DFT results

Calculations on an atomically thin sheet of rhombohedral TiTe2 (titanium ditelluride) (space group R-3m, #166) (layer number N = 1) with r2SCAN+D3(BJ) yield an electron work function of 4.92 eV. Measurements on TiTe2 (1T-CdI2 type, P-3m1) find a work function of 5.5 eV ((001) face, very-low-energy electron diffraction).

With LAK, we obtain for tetragonal La2AsN (space group P4/mmm, #123) (remark: doubtful: the gap is so narrow that the bands may be crossed or inverted) a theoretical E_g of 0.07 eV.

Calculations on a tetragonal MgMnP(100) slab (space group P4/nmm, #129) (film 9.3 angstroms in thickness) with HSEsol yield a density of states within about 0.2 eV of the Fermi energy of 0.210 states/eV per atom, a spin polarisation near the Fermi level of -39.26 % and a maximum atom-resolved spin moment of 3.949 μB.

Calculations on monoclinic Ag2SiTe3 (space group P21/c, #14) with TASK yield a theoretical largest energy gap near the Fermi level of 1.068 eV and a theoretical occupied-unoccupied gap of 1.068 eV.